GeSi3 (space group No. 5), -1.5% (001) biaxial strain
functional: GGA-PBEsol
longest Ge bond length in the first coordination shell: 2.454 Å
strain component in the direction normal to (001): 0.976 %

GaAl3N4 (space group No. 8)
functional: GGA-PBE
remark: doubtful: it includes the strain energy of another functional's geometry
ΔEf: -1.20 eV per atom

tin selenide, isolated sheet
functional: HSE06@PBE
electron affinity χ: 3.24 eV

nickel bromide, isolated sheet
functional: rSCAN
maximum local spin moment: 1.519 μ_B

ZrTiSe4 (space group No. 10), -1.5% (100) biaxial strain
functional: PBE+D3(BJ)
density of states within about 0.2 eV of the Fermi energy: 0.238 states/eV per atom
E_strained − E_unstrained: 4.411 meV atom⁻¹
mean biaxial stress (tension positive): -2.013 GPa

SnSi3Ge4 (space group No. 38), 4 GPa
functional: GFN1-xTB (tight binding)
volume: 23.0 Å3/atom

NiCO3 (space group R-3c)
functional: r²SCAN
volume: 8.9 Å3/atom
measured: volume = 8.98 Å³/atom (diffraction)

SnSi7C4Ge4 (space group P3m1), +1.6% biaxial strain in the (0001) plane
functional: GGA-PBEsol
strain component in the direction normal to (0001): -0.647 %

RbNaF2 (space group No. 166)
functional: GGA-PBE
density: 3.396 g/cm³
mean nearest-neighbour (NN) spacing: 2.548 Å
unit-cell edge length a: 3.669 Å
cell parameter along the c axis: 18.43 Å
average distance from the Rb site to its 6 nearest neighbors: 2.778 Å

HfTi3O8 (space group No. 13), P2/c ordered phase, 25% dissimilar pairs
functional: GGA-PBE
remark: doubtful: it includes the strain energy of another functional's geometry
relative energy vs. C222 ordering: -0.913 meV atom⁻¹

Ga3AlP2As2 (space group No. 38), +2.4% uniaxial strain parallel to [010]
functional: PET-OMat-S+D3(BJ) (machine-learned potential)
E_strained − E_unstrained: 4.354 meV atom⁻¹
stress along the uniaxial loading direction (positive for tension): 2.614 GPa

lithium fluoride, +1.6% strain along the [001] axis, no transverse cell relaxation
functional: WC
remark: doubtful
hole effective mass (harmonic mean over directions): 2.436 m0